Calculated properties

monoclinic LaPO4 (P2_1/c) / r2SCAN+D4 / enthalpy of formation: -3.35 eV per atom [measured: formation enthalpy -1994 kJ/mol (powder, 298 K, oxide melt solution calorimetry)]